DFT results

Cs₂S₃ (Cmc2₁) was studied in HSE06, where its calculated lowest direct band-gap energy E_dir equals 2.468 eV.
Within HSE06@PBE, InAlO3 (R3) is found to have a calculated lowest direct band-gap energy E_dir of 4.355 eV.
PbB₂SiO₆ (R-3) (on the lattice of PbB2GeO6) was studied in HSE06@PBE, where its calculated lowest direct band-gap energy E_dir equals 6.027 eV.
SnPbCd₂Zn₄Te₈ (Pm) (+1.2% biaxial strain in the (010) plane) was studied in PBE+D3(BJ), where its calculated lowest direct band-gap energy E_dir equals 1.376 eV.
Within PBE, Pb₃Zr₂TiO₉ (Pm) (-2% biaxial strain in the (001) plane) is found to have a calculated lowest direct band-gap energy E_dir of 2.674 eV.
ZrSi3O8 (Fmm2) (-2% uniaxial strain along [001]) was studied in PBE, where its calculated lowest direct band-gap energy E_dir equals 4.932 eV.
Within PBE0@PBE, a 2D form of PbSnO₂ (+3.2% biaxial strain in its plane) is found to have a calculated lowest direct band-gap energy E_dir of 3.870 eV.
Within PBE0@PBE, CdP₂ (I4₁22) (+4.5% shear strain between [110] and [001]) is found to have a calculated lowest direct band-gap energy E_dir of 2.687 eV. When unstrained CdP2 (P43212) is measured, the band gap is 2.06 eV (single crystal, 300 K).
HfSiC2 (P63mc) was studied in revPBE, where its calculated lowest direct band-gap energy E_dir equals 1.148 eV.
Ca₃Zn₆As₃BiP₂ (P31m) (-1.6% uniaxial strain along [11-20]) was studied in HSEsol, where its calculated lowest direct band-gap energy E_dir equals 1.084 eV.
Within PBE, Sc4AlN5 (R-3m) (remark: doubtful: the gap is so narrow that the bands may be crossed or inverted) is found to have a calculated lowest direct band-gap energy E_dir of 1.274 eV.
Within PBE, RbO₃Cl (R3m) (on the lattice of RbO3Br) is found to have a calculated lowest direct band-gap energy E_dir of 5.357 eV.
CsRbSiBrI5 (Imm2) (+0.8% biaxial strain in the (001) plane) was studied in GLLB-SC, where its calculated lowest direct band-gap energy E_dir equals 1.263 eV.
Within PBE, ordered Sr₀.₅Ca₀.₅Hf₀.₅Zr₀.₅O₃ (F-43m) is found to have a calculated lowest direct band-gap energy E_dir of 3.443 eV.
Within GW (G0W0 from PBE), scheelite-type NaO4I (I41/a) is found to have a calculated lowest direct band-gap energy E_dir of 4.364 eV.
Within r²SCAN+D3(BJ), NaO (Immm) is found to have a calculated lowest direct band-gap energy E_dir of 2.818 eV.
InCl (Cmcm) (+2.4% uniaxial strain along [010], other dimensions held) was studied in PBEsol, where its calculated lowest direct band-gap energy E_dir equals 1.112 eV.
ordered W₀.₅Mo₀.₅Se₀.₅Te₁.₅ (P3m1) (at 1 GPa) was studied in r²SCAN+rVV10, where its calculated lowest direct band-gap energy E_dir equals 0.793 eV.
CaMg₂Bi₂ (P-3m1) was studied in r²SCAN, where its calculated lowest direct band-gap energy E_dir equals 1.131 eV.
Within HSE06@PBE, LiH (Fm-3m) (-3% uniaxial strain along [110]) is found to have a calculated lowest direct band-gap energy E_dir of 3.893 eV.
Ba2ZrTiO6 (P4mm) (-2% biaxial strain in the (110) plane) was studied in PBEsol, where its calculated lowest direct band-gap energy E_dir equals 2.517 eV.
Within r²SCAN+D3(BJ), ordered Na₀.₂₅Li₁.₇₅O (P-43m) (+4.5% shear strain between [110] and [001]) is found to have a calculated lowest direct band-gap energy E_dir of 5.013 eV.
Within GW (G0W0 from PBE), alpha-GeSe (+1.5% uniaxial strain along [001]) is found to have a calculated lowest direct band-gap energy E_dir of 1.186 eV. Experimentally, unstrained GeSe (Pnma) has a smallest direct gap of 1.15 eV (single crystal, room-temperature absorption).
NaBiS₂ (R-3m) was studied in PBE0, where its calculated lowest direct band-gap energy E_dir equals 2.946 eV. Measurements on NaBiS2 (alloy, Fm-3m) find a band gap of 1.4 eV (nanostructure, optical absorption).
Within PBE, Cd2Zn2Se3Te (Pmm2) (+1.2% shear strain between [001] and [010]) is found to have a calculated lowest direct band-gap energy E_dir of 0.385 eV.
beta-Si₃N₄ (P6₃/m) (+2% biaxial strain in the (0001) plane) was studied in rSCAN, where its calculated lowest direct band-gap energy E_dir equals 5.142 eV. As measured, unstrained Si3N4 (c (cubic), Fd-3m) has a band gap of 4.8 eV.
Within HSE06, a sheet of HfSnS4 is found to have a calculated lowest direct band-gap energy E_dir of 1.870 eV.
Within HSE06@PBE, a 2D form of Ga₆TeSe₂S₃ (-1.6% uniaxial strain along a shortest lattice vector) is found to have a calculated lowest direct band-gap energy E_dir of 2.660 eV.
Within PBEsol, a 2D form of W₃S₄Se₂ (+1.2% biaxial strain in its plane) is found to have a calculated lowest direct band-gap energy E_dir of 1.704 eV.
LaBiAl₂O₆ (R32) was studied in PBE, where its calculated lowest direct band-gap energy E_dir equals 2.800 eV.
Within PBEsol, Ti₃SnO₈ (C2/m) is found to have a calculated lowest direct band-gap energy E_dir of 1.736 eV.
beta-GeTe was studied in GW (G0W0 from LDA), where its calculated lowest direct band-gap energy E_dir equals 0.397 eV.